Formula, Space group, Case, expt., Method, Remark, Result
WSeTe, P63mc, -, -, PBE+D3(BJ), -, cell volume per atom 22 Å3/atom
ordered ReO3-type FeZrF6, -, using the MnZrF6 cell parameters, -, MS2, -, net spin moment 0.5 μB/atom
ZnSiO3, R32, -, -, rigid-ion Morse (force field), -, polycrystalline shear modulus in the Voigt-Reuss-Hill approximation 73.65 GPa; isotropic Young's modulus in the Voigt–Reuss–Hill (VRH) scheme 198.7 GPa; elastic modulus C11 344.9 GPa; elastic modulus C12 187.5 GPa; elastic modulus C13 110.4 GPa; elastic modulus C33 473.1 GPa
SiO2, I4/mmm, under 9 GPa, -, DFT (PBEsol), doubtful, directional harmonic mean hole mass ⟨1/mh*⟩⁻¹ 1.755 m_0
ordered Ge0.25Si0.75, P3m1, +1.5% (0001) biaxial strain, -, CHGNet 0.3.0 (machine-learned potential), -, cell volume per atom 22 Å3/atom
RuAl2, I4/mmm, -, -, PET-OMat-S (machine-learned potential), -, cell volume per atom 14 Å3/atom
ordered CaTi0.5Zr0.5O3, P4/mmm, under 4 GPa, -, HSE06 hybrid DFT, -, calculated lowest direct bandgap 4.080 eV
BaZrSe3, Pnma, -, -, DFT (PBEsol), -, cell volume per atom 26 Å3/atom
CdIn4As4Te, R3m, -, -, DFT (PBE), -, cell volume per atom 31 Å3/atom
Na2Be2O3, P21/c, -, -, DFT (PBEsol), -, calculated electronic band gap 4.3 eV
zinc-blende InP, F-43m, -0.5% uniaxial strain along [110], unstrained InP (F-43m): volume 25.03 Å³/atom (diffraction), DFT (PBE), -, cell volume per atom 27 Å3/atom
Ti3SiO8, P2/m, -2.4% (001) biaxial strain, -, GFN1-xTB (tight binding), -, calculated electronic band gap 1.4 eV
ordered Hf0.5Zr0.5O2, P-4m2, +1.5% (001) biaxial strain, -, SevenNet-0+D3(BJ) (machine-learned potential), -, E_strain 8.373 meV/atom; ⟨σ∥⟩ (tension positive) 7.899 GPa
cubic GaSb, -, -, "hardness 450 kgf/mm² (zincblende), longitudinal speed of sound 4.26 km/s (298 K), transverse speed of sound 2.52 km/s, Debye temperature 266 K (referred to 0 K)", DFT-LDA, -, "theoretical Vickers hardness (Hv, empirical model) 5.222 GPa; longitudinal acoustic velocity (polycrystalline average) 4.223 km/s; transverse wave speed cT in a polycrystalline solid 2.458 km/s; Debye temperature from elastic constants 268.1 K"
ordered In0.25Ga0.375Al0.375N, Cm, -, -, DFT-LDA, -, conduction-band effective mass 0.17 m_0
Ga2SeTe2, R-3m, -, "Ga2SeTe2 (defect zincblende with ordered vacancy planes, F-43m): band gap 1.22 eV (optical transmission and reflectance)", PBE+D3(BJ), -, calculated electronic band gap 0.0 eV
LaFePtSn2, I-4m2, -, -, DFT (PBE), -, ρ 9.091 g/cm^3; mean NN distance 2.814 Å; cell length a 4.603 Å; c lattice constant 10.82 Å; average nearest-neighbor distance at the 5-coordinate Sn site 2.676 Å
GaAl7N8, Pmm2, +0.5% uniaxial strain along [001], -, DFT (PBEsol), -, cell volume per atom 11 Å3/atom
ordered MoS1.5Se0.5, -, "2D slab, uniaxial strain of +0.75% parallel to the shortest primitive vector", -, r2SCAN meta-GGA, -, "directional harmonic mean hole mass ⟨1/mh*⟩⁻¹ 2.624 m_0; E_strain 0.581 meV/atom; in-plane uniaxial stress (+ tensile, − compressive) 0.923 N/m"
Mg3Zn3STe5, P3m1, -, -, PET-OMat-S+D3(BJ) (machine-learned potential), -, elastic modulus C44 12.82 GPa; Poisson's ratio νH in the Hill approximation 0.342; longitudinal acoustic velocity (polycrystalline average) 3.845 km/s; transverse wave speed cT in a polycrystalline solid 1.886 km/s; Debye temperature from elastic constants 206.0 K
ordered Ge0.5Si2.5N4, Pm, under +2.25% shear between [001] and [010], -, DFT (PBEsol), -, conduction-band effective mass 0.50 m_0
Sr7Ni2MnO12, C2, -, -, PBE+U, -, largest atomic spin magnetic moment 3.870 μ_B
Ag2MnF4, Fmmm, -, -, DFT (PBEsol), -, cell volume per atom 14 Å3/atom
TaNi3Cu3Ga, Pmmm, "[100] axis strained by -2.4%, remaining dimensions unchanged", -, DFT (PBE), -, "near-Fermi-level density of states (DOS, window half-width ≈ 0.2 eV) 1.020 states/eV per atom; E_strain 5.205 meV/atom; uniaxial stress (+ tensile, − compressive) -5.504 GPa"